First-principles data

MgHg2Zn3S6 (P3m1), at 1 GPa
functional: PET-MAD-S 1.6 (machine-learned potential)
cell volume per atom: 21.8 A^3/atom

PbLi$_{2}$Te$_{3}$ (Imm2)
functional: DFT-HSE06
calculated E$_{g}$ (direct): 0.824 eV
m$_{h}$* (harmonic average over directions): 0.442 m₀

Al$_{2}$In$_{4}$P$_{3}$Sb$_{3}$ (P3m1), uniaxial [11-20] strain of +0.8%
functional: DFT-r2SCAN
remark: without LO-TO splitting
highest optical phonon frequency at Γ: 425 cm⁻¹

GaBiO$_{3}$ (Cm)
functional: revM06
calculated band gap E$_{g}$: 5.20 eV

Sc4Pt4Bi3Sb (P-43m)
functional: SCAN
remark: doubtful: it includes the strain energy of another functional's geometry
energy relative to the composition-weighted average of ScPtSb and ScPtBi in their F-43m forms: 0.983 meV per atom

MnZr$_{3}$O (Pm-3m), uniaxial [110] strain of -1%
functional: DFT-HSE06
lowest zone-center optical phonon frequency (negative if imaginary): 158.3 cm⁻¹

1T-HfS$_{2}$, strained +4.5% in shear between [1-100] and [11-20]
functional: r2SCAN+D3(BJ)
remark: without LO-TO splitting
highest optical phonon frequency at Γ: 337 cm⁻¹
expt.: unstrained HfS2 (P-3m1): highest zone-centre phonon = 338 cm⁻¹ (Raman at room temperature)

InCr$_{4}$ (I4/m)
functional: MACE-MPA-0 (machine-learned potential)
single-crystal elastic constant C44: 72.95 GPa
Poisson's ratio (Hill): 0.270
longitudinal wave velocity of the polycrystalline aggregate: 5.382 km/s
S-wave velocity of the polycrystalline material: 3.020 km/s
Debye temperature from elastic constants: 418.6 K